Computed values

B2 CoFe (space group Pm-3m), at 3 GPa by rSCAN => magnetic moment per atom 2.40 μB per atom [measured: Fe0.5Co0.5 (Pm-3m) at ambient pressure: saturation moment per atom 2.42 μB (magnetization)]
orthorhombic YSc2In2N5 (space group #71), -2% isotropic strain within the (100) plane by MACE-MPA-0 (machine-learned potential) => strain-induced change in total energy 11.10 meV/atom, mean in-plane stress σ_∥ (positive = tensile) -6.958 GPa
rhombohedral Ga7P5As2 (space group #160), (10-10)-plane biaxial strain: +3%, cell clamped out of plane by DFT-HSE06 => calculated energy gap 1.29 eV
tetragonal ScNbPb4 (space group #97) by PET-OMat-S (machine-learned potential) => ΔE_f 0.03 eV atom⁻¹
tetragonal Pb2CGe (space group #115), applied [001]–[100] shear of +1.5% by DFT (LDA) => calculated energy gap 0.00 eV
Pb3HfTi2O9 (space group P4mm) by SevenNet-l3i5 (machine-learned potential) (remark: without LO-TO splitting) => top zone-centre optical mode 871 cm⁻¹
tetragonal La4InSnSi4 (space group #83) by AM05 => electronic density of states near the Fermi level (within about 0.2 eV) 0.430 states/eV per atom
cubic potassium tantalate, +0.8% isotropic strain within the (001) plane by MACE-MPA-0 (machine-learned potential) => strain-induced change in total energy 2.131 meV/atom, mean in-plane stress σ_∥ (positive = tensile) 3.204 GPa